At the DFT-HSE06 level, InAl3SbAs3 [P3m1, trigonal] ((0001) in-plane biaxial strain of +2%) shows a computed bandgap energy of 1.03 eV.

At the DFT-PBEsol level, Ta2Sn3S6Se4 [P3m1, trigonal] (P = 0.5 GPa) shows a computed bandgap energy of 0.00 eV.

At the PBEsol+D3(BJ) level, eta-AuSn4 [Ccce, orthorhombic] (+3% uniaxial strain parallel to [010]) shows a computed bandgap energy of 0.00 eV.

According to rVV10, C28H24N2O4S4 [P-1, triclinic] (remark: doubtful: the cell isn't fully relaxed) has a computed bandgap energy of 1.04 eV.

According to DFT (LDA), Zr2SiGe3 [C2] has a computed bandgap energy of 0.00 eV.

According to DFT-r2SCAN, NiAs-type BaO [P63/mmc, hexagonal] ((11-20) in-plane biaxial strain of -0.8%) has a computed bandgap energy of 2.89 eV. In the lab, unstrained BaO (Fm-3m) shows a band gap of 4.2 eV (single crystal).

According to rSCAN, Ba3Sc2HfO9 [P-3m1] (-0.5% biaxial strain in the (0001) plane) has a computed bandgap energy of 0.00 eV.

At the revTPSS level, tetragonal Cu3AsS4 shows a computed bandgap energy of 0.00 eV. In experiments on it, the band gap is 1.2 eV.

At the DFT-PBEsol level, ScAlGe [Cmcm, orthorhombic] shows a computed bandgap energy of 0.00 eV.

According to MS1, Hf2PdN [Cmcm, orthorhombic] (+3% uniaxial strain parallel to [100]) has a computed bandgap energy of 0.00 eV.

At the rMS-RPBEl level, Ag7Sn [Fmmm] shows a computed bandgap energy of 0.00 eV.

At the GW (G₀W₀@r2SCAN) level, Ga2B3N5 [Cm, monoclinic] shows a computed bandgap energy of 4.27 eV.

According to DFT-PBEsol, Au2HgSiS2Se2 [Fmm2] (on the lattice of Ag2HgSiS2Se2) has a computed bandgap energy of 0.00 eV.

At the vdW-DF3-opt2 level, PbZrN2 [R-3m, rhombohedral] shows a computed bandgap energy of 0.20 eV.

According to PBEsol+SOC, Cr3Au [Pm-3n] has a computed bandgap energy of 0.00 eV.

According to DFT-HSE06, In2SnS [I-42d] (+3% biaxial strain in the (001) plane) has a computed bandgap energy of 0.00 eV.